| Crystal | Space group | Case | measured | Method | Remark | Formation enthalpy [eV per atom] |
|---|---|---|---|---|---|---|
| LaYO3 | No. 187 | - | - | LDA | - | -3.6 |
| ordered Sc0.5Ga0.5N | No. 115 | - | - | MACE-MPA-0 (machine-learned potential) | - | -1.0 |
| RbBiS2 | R-3m | - | - | GGA-PBEsol | - | -0.8 |
| HfSnS4 | No. 82 | - | - | AM05 | - | -0.7 |
| PtCu | Pmmn | - | - | WC | doubtful: it includes the strain energy of another functional's geometry | -0.1 |
| PtCuAl2 | No. 123 | - | - | GGA-PBE | - | -0.6 |
| W5Ti3 | No. 155 | - | - | AM05 | - | 0.1 |
| LiIr | P-6m2 | - | - | PET-OMAD-S (machine-learned potential) | - | -0.2 |
| CsCl-type LuHg | - | - | - | GGA-PBE | - | -0.4 |
| Au5Sn | No. 155 | - | formation enthalpy -34.8 kJ/mol (ζ′, hcp) | GGA-PBEsol | - | -0.1 |
| ZrCoAs | F-43m | - | - | AM05 | - | -0.9 |
| ZnGeN2 | No. 166 | - | - | PET-OMAD-S (machine-learned potential) | - | 0.0 |
| TiHfCP | No. 123 | - | - | LDA | - | -0.7 |
| TiWRuAl | No. 216 | - | - | r²SCAN | - | -0.2 |
| IrRhAl2 | No. 123 | superlattice period 1 + 1 | - | GGA-PBE | doubtful: it includes the strain energy of another functional's geometry | -0.9 |
| Be5Pt | No. 216 | - | - | GGA-PBEsol | - | -0.5 |
| anatase TiO2 | - | - | formation enthalpy -939.7 kJ/mol (anatase, 298 K) | GGA-PBEsol | - | -3.2 |
| Ca3Cd2Hg | P-3m1 | - | - | GGA-PBEsol | - | -0.4 |
| NiAl | P-6m2 | - | NiAl (Pm-3m): formation enthalpy -118.4 kJ/mol | PET-OMat-S (machine-learned potential) | - | -0.5 |
| HfVNbN3 | No. 107 | - | - | PBE+rVV10L | doubtful: it includes the strain energy of another functional's geometry | -1.3 |
| ordered Sc0.5In0.5N | No. 129 | - | - | GGA-PBEsol | - | -1.0 |
| ZrMoN2 | P-6m2 | - | - | GGA-PBE | - | -0.9 |
| GaAuPdSn | No. 156 | - | - | GGA-PBEsol | - | -0.4 |
| CuZnN | No. 216 | - | - | GGA-PBEsol | - | 0.5 |
| HfSiC2 | P3m1 | - | - | GGA-PBEsol | - | -0.1 |
| Nb2MoRu | No. 123 | - | - | LDA | - | -0.2 |
| LaAu2B2 | I4/mmm | - | - | PET-OMat-S (machine-learned potential) | - | -0.1 |
| Pb2ZnTe3 | No. 164 | - | - | PET-OMAD-S (machine-learned potential) | - | -0.3 |
| TaRuN | No. 129 | - | - | PET-OMAD-S (machine-learned potential) | - | -0.7 |
| SrCd | No. 221 | - | - | r²SCAN | - | -0.3 |
| rock-salt ZrN | Fm-3m | - | formation enthalpy -87 kcal/mol (298 K) | PBEsol+SOC | - | -2.0 |
| RhAl | P63/mmc | - | RhAl (Pm-3m): formation enthalpy -212.7 kJ/mol (powder, direct synthesis calorimetry) | PET-OMAD-S (machine-learned potential) | - | -0.8 |